When Co5 Ge3 Ni1 (#193) (under 6 GPa) is calculated with PBEsol, the relative volume change is -2.519 %.
When NaLiTa2S4 (P-3m1) is calculated with PET-OMAD-S (machine-learned potential), the C44 is 44.44 GPa, the ν (Hill average) is 0.237, the longitudinal wave speed c_L in a polycrystal is 4.770 km s⁻¹, the transverse acoustic velocity v_T in polycrystalline form is 2.800 km s⁻¹ and the θ_D^el is 364.2 K.
When FeCo4Cu3 (Pmmm) (+3% biaxial strain in the (100) plane, other dimensions held) is calculated with EAM (force field), the strain energy is 17.07 meV per atom and the mean biaxial stress (tension positive) is 7.446 GPa.
We ran PBEsol on Co1 Ga1 Ir1 V1 (#216) and found that its total magnetic moment per atom is 0.50 μ_B/atom.
When Al3 Co4 Ta1 (#139) is calculated with TM, the total magnetic moment per atom is 0.27 μ_B/atom.
We ran PET-OMat-S (machine-learned potential) on Mg1 Sc2 Se4 (#111) and found that its average volume per atom is 29.9 A^3/atom.
We ran GLLB-SC on Cl1 Cu4 I3 (#215) (-1% equibiaxial strain in (001)) and found that its direction-averaged hole mass m_h (harmonic mean) is 0.475 mₑ.
When Cd1 Ge1 O8 Zn5 (#71) is calculated with HSE06, the E_form is -1.44 eV per atom.
We ran vdW-DF-cx on Ag1 In1 S1 (#46) and found that its E_form is -0.14 eV per atom.
When Rb2TiClBr5 (I4mm) is calculated with r2SCAN, the average volume per atom is 31.9 A^3/atom.
We ran SevenNet-l3i5 (machine-learned potential) on Co2 La2 Mg1 (#65) (remark: without LO-TO splitting) and found that its highest-frequency Γ mode without LO–TO splitting is 223 cm⁻¹.
We ran r2SCAN on Sc5Co4In (P4/mmm) and found that its C44 is 61.23 GPa, its maximum local spin moment is 1.285 μB, its ν (Hill average) is 0.233, its longitudinal wave speed c_L in a polycrystal is 5.517 km s⁻¹, its transverse acoustic velocity v_T in polycrystalline form is 3.255 km s⁻¹ and its θ_D^el is 418.0 K.
We ran HSE06 on Ge2 Mg1 Ni1 (#63) and found that its average volume per atom is 16.4 A^3/atom.
We ran MN12-SX on spinel CdAl₂O₄ (#227) (under 4 GPa) and found that its effective mass of electrons is 0.37 mₑ.
We ran MACE-MPA-0 (machine-learned potential) on WRh2 (I4/mmm) and found that its average volume per atom is 14.9 A^3/atom.
We ran vdW-DF-cx on Co2 F6 Mg1 (#162) and found that its maximum local spin moment is 2.669 μB.
We ran AM05 on AgAlSe2 (Amm2) (remark: doubtful: it includes the strain energy of another functional's geometry) and found that its energy per atom referenced to the I-42d atomic arrangement is 148.1 meV per atom.
When Pt1 Sn4 (#68) (+1% uniaxial strain parallel to [100]) is calculated with MS-PBEl, the electronic density of states near the Fermi level (within about 0.2 eV) is 0.307 states/eV per atom.
In experiments on LaAlO3 (R-3c), the volume is 11.05 Å³/atom (diffraction). We ran r2SCAN on rhombohedral LaAlO₃ and found that its average volume per atom is 10.9 A^3/atom.
We ran BLYP on RhCu4Al7 (Cmm2) (at 16 GPa) and found that its electronic density of states near the Fermi level (within about 0.4 eV) is 0.307 states/eV per atom.
As measured, unstrained SeO2 (P42/mbc) has a refractive index of 1.76 (at 589 nm). We ran r²SCAN+D3(BJ) on SeO2 (Pmc21) (-0.75% biaxial strain in the (100) plane) and found that its energy at which optical absorption first reaches 10 per micrometre is 4.454 eV, its R(589 nm) is 13.82 %, its refractive index at a wavelength of 589 nm is 2.184, its Im(ñ) at 589 nm is 0.000, its refractive index at a wavelength of 193 nm is 2.284 and its Im(ñ) at 193 nm is 1.377.
We ran LDA on Li5 O1 P1 (#123) and found that its E_form is -1.14 eV per atom.
We ran SevenNet-0 (machine-learned potential) on Hf1 O3 Sr1 (#186) (under 15 GPa) and found that its average volume per atom is 13.9 A^3/atom.
When RhBiSe (P213) (+3% biaxial strain in the (111) plane, other dimensions held) is calculated with SevenNet-l3i5 (machine-learned potential), the strain energy is 25.01 meV per atom and the mean biaxial stress (tension positive) is 5.752 GPa.